PBEsol predicts that chalcopyrite magnesium silicon nitride has an average volume per atom of 11 Å³ per atom.
PBE gives rhombohedral CSi3 (space group #160) an average volume per atom of 15 Å³ per atom.
PBEsol gives NbMo2 (space group Fmmm) an average volume per atom of 16 Å³ per atom.
rev-vdW-DF2 predicts that tetragonal CHf2N (space group #123) has an average volume per atom of 12 Å³ per atom.
PET-OMAD-S (machine-learned potential) gives monoclinic ordered Cs2Sn0.5Ge0.5I0.5Cl5.5 (space group #8) an average volume per atom of 31 Å³ per atom.
PBE predicts that orthorhombic ordered Zn0.5Cd0.5Te0.5Se0.5 (space group #25) has an average volume per atom of 30 Å³ per atom.
PBEsol gives Ag2MgGeTe4 (space group Ama2) an average volume per atom of 31 Å³ per atom.
PBE+D3 gives orthorhombic Al2CuMg (space group #63) an average volume per atom of 16 Å³ per atom. When it is measured, the volume is 16.55 Å³/atom (diffraction).
PBE gives rhombohedral CHfNNb (space group #160) an average volume per atom of 12 Å³ per atom.
PBEsol predicts that rhombohedral AgAl3 (space group #166) has an average volume per atom of 16 Å³ per atom.
PBE gives tetragonal ordered Zn0.25Cd0.25Hg0.5S (space group #111) an average volume per atom of 25 Å³ per atom.
PET-MAD-S 1.6 (machine-learned potential) gives orthorhombic AlMoW2 (space group #44) an average volume per atom of 16 Å³ per atom.
LDA gives cubic Ag3AuMg4 (space group #229) an average volume per atom of 17 Å³ per atom.
PBEsol predicts that AlB3SbAs3 (space group R3m) has an average volume per atom of 17 Å³ per atom.
SevenNet-0+D3(BJ) (machine-learned potential) predicts that monoclinic MoS3Se3W2 (space group #8) has an average volume per atom of 19 Å³ per atom.
PBE gives orthorhombic ordered Mg0.2Zn0.8Se0.2Te0.8 (space group #44) an average volume per atom of 29 Å³ per atom.